{"formula": "BiLi2NbO6", "sg": "#146", "xc": "DFT (PBEsol)", "unit-cell parameter a [Å]": 5.221, "cell parameter along the c axis [Å]": 14.01, "crystal density [g/cm^3]": 6.202, "mean nearest-neighbour (NN) spacing [Å]": 1.970}
{"formula": "xifengite (Fe5Si3)", "xc": "DFT (PBEsol)", "unit-cell parameter a [Å]": 6.617, "cell parameter along the c axis [Å]": 4.622, "crystal density [g/cm^3]": 6.886, "mean nearest-neighbour (NN) spacing [Å]": 2.289, "minimum first-shell distance around Si [Å]": 2.282, "d_max from Si to its first coordination shell [Å]": 2.694, "experiment": "a = 6.73, c = 4.7 Å (D8_8), density = 6.55 g/cm³ (hexagonal)"}
{"formula": "LuO4Ta", "sg": "#166", "xc": "DFT (PBE)", "unit-cell parameter a [Å]": 3.664, "cell parameter along the c axis [Å]": 17.44, "crystal density [g/cm^3]": 10.31, "mean nearest-neighbour (NN) spacing [Å]": 2.112, "experiment": "LuO4Ta (phase not stated): density = 9.75 g/cm³"}
{"formula": "As2NiO10Ti2", "sg": "#14", "xc": "PBE+U", "unit-cell parameter a [Å]": 7.616, "length of lattice vector b [Å]": 7.656, "cell parameter along the c axis [Å]": 7.579, "cell angle beta (conventional cell) [degrees]": 118.5}
{"formula": "O9Sr3Ti2Zr", "sg": "#164", "case": "uniaxial strain ε = -1.5% along [0001]", "xc": "DFT-LDA", "unit-cell parameter a [Å]": 5.591, "cell parameter along the c axis [Å]": 6.738, "crystal density [g/cm^3]": 5.407, "mean nearest-neighbour (NN) spacing [Å]": 2.096, "minimum first-shell distance around Sr [Å]": 2.739, "d_max from Sr to its first coordination shell [Å]": 2.807}
{"formula": "monoclinic Ga2O3", "case": "(001) in-plane biaxial strain of -1.2%", "xc": "DFT (PBEsol)", "unit-cell parameter a [Å]": 12.13, "length of lattice vector b [Å]": 3.013, "cell parameter along the c axis [Å]": 5.860, "crystal density [g/cm^3]": 5.983, "mean nearest-neighbour (NN) spacing [Å]": 1.862, "minimum first-shell distance around O [Å]": 1.836, "experiment": "Ga2O3 (C2/m): a = 4.982, c = 13.433 Å (298 K, on the paper's own axes); unstrained Ga2O3 (beta, C2/m): density = 5.88 g/cm³"}
{"formula": "Sn2SSe3", "sg": "P3m1", "xc": "PBE+D3(BJ)", "unit-cell parameter a [Å]": 3.801, "cell parameter along the c axis [Å]": 11.84, "crystal density [g/cm^3]": 5.679, "mean nearest-neighbour (NN) spacing [Å]": 2.689}
{"formula": "ordered Ga0.875Al0.125P0.75Sb0.25", "sg": "#6", "xc": "DFT (PBEsol)", "unit-cell parameter a [Å]": 9.457, "length of lattice vector b [Å]": 3.951, "cell parameter along the c axis [Å]": 9.457, "crystal density [g/cm^3]": 4.444, "mean nearest-neighbour (NN) spacing [Å]": 2.388, "cell angle beta (conventional cell) [degrees]": 92.86}
{"formula": "ordered CdS0.5Se0.5", "sg": "#123", "case": "under 2 GPa", "xc": "DFT-LDA", "unit-cell parameter a [Å]": 3.841, "cell parameter along the c axis [Å]": 5.438, "crystal density [g/cm^3]": 6.951, "mean nearest-neighbour (NN) spacing [Å]": 2.716}
{"formula": "O9Pb3TiZr2", "sg": "#38", "xc": "DFT (r2SCAN)", "unit-cell parameter a [Å]": 4.058, "length of lattice vector b [Å]": 17.42, "cell parameter along the c axis [Å]": 5.922, "crystal density [g/cm^3]": 7.901, "mean nearest-neighbour (NN) spacing [Å]": 2.061, "minimum first-shell distance around Pb [Å]": 2.369}
{"formula": "N6Nb4RuV", "sg": "#156", "xc": "DFT (PBEsol)", "unit-cell parameter a [Å]": 3.101, "cell parameter along the c axis [Å]": 14.46, "crystal density [g/cm^3]": 8.377, "mean nearest-neighbour (NN) spacing [Å]": 2.129}
{"formula": "GaAlN2", "sg": "R3m", "case": "+1% biaxial strain in the (0001) plane", "xc": "DFT (PBE)", "unit-cell parameter a [Å]": 3.196, "cell parameter along the c axis [Å]": 15.45, "crystal density [g/cm^3]": 4.548, "mean nearest-neighbour (NN) spacing [Å]": 1.926, "minimum first-shell distance around Ga [Å]": 1.966, "d_max from Ga to its first coordination shell [Å]": 1.983}
{"formula": "ordered Cd1.5Zn1.5As2", "sg": "#111", "xc": "DFT (r2SCAN)", "unit-cell parameter a [Å]": 6.126, "cell parameter along the c axis [Å]": 6.120, "crystal density [g/cm^3]": 6.022, "mean nearest-neighbour (NN) spacing [Å]": 2.606}
{"formula": "Co3Cu2Ni3", "sg": "#25", "case": "(100) in-plane biaxial strain of +2%", "xc": "DFT (PBEsol)", "unit-cell parameter a [Å]": 2.408, "length of lattice vector b [Å]": 4.984, "cell parameter along the c axis [Å]": 7.278, "crystal density [g/cm^3]": 9.127, "mean nearest-neighbour (NN) spacing [Å]": 2.408, "minimum first-shell distance around Cu [Å]": 2.408}
{"formula": "NaLaTi2O6", "sg": "I-42m", "xc": "DFT (PBE)", "unit-cell parameter a [Å]": 5.471, "cell parameter along the c axis [Å]": 7.875, "crystal density [g/cm^3]": 4.982, "mean nearest-neighbour (NN) spacing [Å]": 2.078, "minimum first-shell distance around Ti [Å]": 1.969, "d_max from Ti to its first coordination shell [Å]": 1.970}
{"formula": "tetragonal BaTiO3", "sg": "P4mm", "case": "at 2 GPa", "xc": "DFT (PBEsol)", "unit-cell parameter a [Å]": 3.953, "cell parameter along the c axis [Å]": 4.020, "crystal density [g/cm^3]": 6.164, "mean nearest-neighbour (NN) spacing [Å]": 2.087, "minimum first-shell distance around Ti [Å]": 1.850, "d_max from Ti to its first coordination shell [Å]": 2.170, "experiment": "BaTiO3 (P4mm) at ambient pressure: density = 5800 kg/m³ (literature input to plate model); BaTiO3 (tetragonal perovskite, P4mm) at ambient pressure: a = 3.994, c = 4.038 Å (298 K)"}
{"formula": "C5Hf2Mo3", "sg": "#166", "case": "(0001) in-plane biaxial strain of +3%", "xc": "DFT (PBEsol)", "unit-cell parameter a [Å]": 3.212, "cell parameter along the c axis [Å]": 37.42, "crystal density [g/cm^3]": 10.50, "mean nearest-neighbour (NN) spacing [Å]": 2.215, "minimum first-shell distance around C [Å]": 2.154, "d_max from C to its first coordination shell [Å]": 2.291}
{"formula": "ordered Ge0.5Si0.5O2", "sg": "#4", "xc": "DFT (PBE)", "unit-cell parameter a [Å]": 5.064, "length of lattice vector b [Å]": 5.100, "cell parameter along the c axis [Å]": 7.135, "crystal density [g/cm^3]": 2.969, "mean nearest-neighbour (NN) spacing [Å]": 1.685, "cell angle beta (conventional cell) [degrees]": 90.28}
{"formula": "Al15Eu4Zr", "sg": "#166", "xc": "PBE+U", "unit-cell parameter a [Å]": 6.194, "cell parameter along the c axis [Å]": 36.42}
{"formula": "C9Ge5SiSn3", "sg": "#157", "xc": "DFT (PBEsol)", "unit-cell parameter a [Å]": 5.757, "cell parameter along the c axis [Å]": 8.175, "crystal density [g/cm^3]": 6.053, "mean nearest-neighbour (NN) spacing [Å]": 1.979, "minimum first-shell distance around Ge [Å]": 1.940, "d_max from Ge to its first coordination shell [Å]": 2.049}
{"formula": "orthorhombic NiGe", "sg": "Pnma", "case": "-0.75% biaxial strain in the (001) plane", "xc": "DFT (PBE)", "unit-cell parameter a [Å]": 5.354, "length of lattice vector b [Å]": 3.451, "cell parameter along the c axis [Å]": 5.885, "crystal density [g/cm^3]": 8.023, "mean nearest-neighbour (NN) spacing [Å]": 2.348, "minimum first-shell distance around Ge [Å]": 2.348, "experiment": "NiGe (Pnma): a = 5.4, b = 3.45, c = 5.85 Å (powder, X-ray diffraction, on the paper's own axes)"}
{"formula": "W2MoGeSi5", "sg": "Cm", "xc": "DFT (PBE)", "unit-cell parameter a [Å]": 12.14, "length of lattice vector b [Å]": 4.592, "cell parameter along the c axis [Å]": 4.581, "crystal density [g/cm^3]": 8.956, "mean nearest-neighbour (NN) spacing [Å]": 2.610, "cell angle beta (conventional cell) [degrees]": 100.8}
{"formula": "InN3Sc2", "sg": "#139", "xc": "DFT (PBEsol)", "unit-cell parameter a [Å]": 3.201, "cell parameter along the c axis [Å]": 13.69, "crystal density [g/cm^3]": 5.842, "mean nearest-neighbour (NN) spacing [Å]": 2.217}
{"formula": "TiWSn4", "sg": "Fdd2", "case": "+4.5% biaxial strain in the (001) plane", "xc": "DFT (PBEsol)", "unit-cell parameter a [Å]": 5.792, "length of lattice vector b [Å]": 9.985, "cell parameter along the c axis [Å]": 18.29, "crystal density [g/cm^3]": 8.873, "mean nearest-neighbour (NN) spacing [Å]": 2.850, "minimum first-shell distance around W [Å]": 2.806}
{"formula": "Sn3S2Se4", "case": "sheet", "xc": "DFT (PBEsol)", "unit-cell parameter a [Å]": 3.747, "length of lattice vector b [Å]": 19.45, "mean nearest-neighbour (NN) spacing [Å]": 2.635, "distance between the outermost atomic planes [Å]": 3.237}
{"formula": "YSc2InN4", "sg": "R3m", "case": "-3.6% biaxial strain in the (0001) plane", "xc": "DFT (PBEsol)", "unit-cell parameter a [Å]": 3.164, "cell parameter along the c axis [Å]": 32.26, "crystal density [g/cm^3]": 6.229, "mean nearest-neighbour (NN) spacing [Å]": 2.247, "minimum first-shell distance around In [Å]": 2.276, "d_max from In to its first coordination shell [Å]": 2.299}
{"formula": "In2Ga2P3Sb", "sg": "Amm2", "case": "+3% biaxial strain in the (010) plane", "xc": "DFT (PBEsol)", "unit-cell parameter a [Å]": 4.208, "length of lattice vector b [Å]": 8.119, "cell parameter along the c axis [Å]": 12.07, "crystal density [g/cm^3]": 4.701, "mean nearest-neighbour (NN) spacing [Å]": 2.493, "minimum first-shell distance around P [Å]": 2.412}
{"formula": "MgS", "sg": "#186", "case": "under 4.5 GPa", "xc": "DFT (PBEsol)", "unit-cell parameter a [Å]": 3.915, "cell parameter along the c axis [Å]": 25.41, "crystal density [g/cm^3]": 2.221, "mean nearest-neighbour (NN) spacing [Å]": 2.391, "minimum first-shell distance around Mg [Å]": 2.388, "d_max from Mg to its first coordination shell [Å]": 2.396, "experiment": "MgS (cubic, Fm-3m) at ambient pressure: density = 2.68 g/cm³ (theoretical density)"}
{"formula": "PbSn", "sg": "#123", "xc": "DFT (r2SCAN)", "unit-cell parameter a [Å]": 3.158, "cell parameter along the c axis [Å]": 6.214, "crystal density [g/cm^3]": 8.733, "mean nearest-neighbour (NN) spacing [Å]": 3.107, "shortest Pb–X distance (X any atom) [Å]": 3.107}
{"formula": "CCr2Fe2", "sg": "#123", "xc": "DFT (PBE)", "remark": "doubtful", "unit-cell parameter a [Å]": 3.681, "cell parameter along the c axis [Å]": 3.835, "crystal density [g/cm^3]": 7.277, "mean nearest-neighbour (NN) spacing [Å]": 2.008, "minimum first-shell distance around Cr [Å]": 1.917, "d_max from Cr to its first coordination shell [Å]": 2.658}
{"formula": "ordered Hf0.25Ti0.75O2", "sg": "#8", "case": "(100) in-plane biaxial strain of +2%", "xc": "DFT (PBEsol)", "unit-cell parameter a [Å]": 12.46, "length of lattice vector b [Å]": 3.909, "cell parameter along the c axis [Å]": 8.897, "crystal density [g/cm^3]": 4.925, "mean nearest-neighbour (NN) spacing [Å]": 1.869, "minimum first-shell distance around Ti [Å]": 1.742}
{"formula": "Sb4SSe2Te3", "sg": "Cm", "case": "-1% biaxial strain in the (001) plane", "xc": "PBE+D3(BJ)", "unit-cell parameter a [Å]": 19.20, "length of lattice vector b [Å]": 4.081, "cell parameter along the c axis [Å]": 7.192, "crystal density [g/cm^3]": 6.291, "mean nearest-neighbour (NN) spacing [Å]": 2.899, "minimum first-shell distance around Se [Å]": 2.798}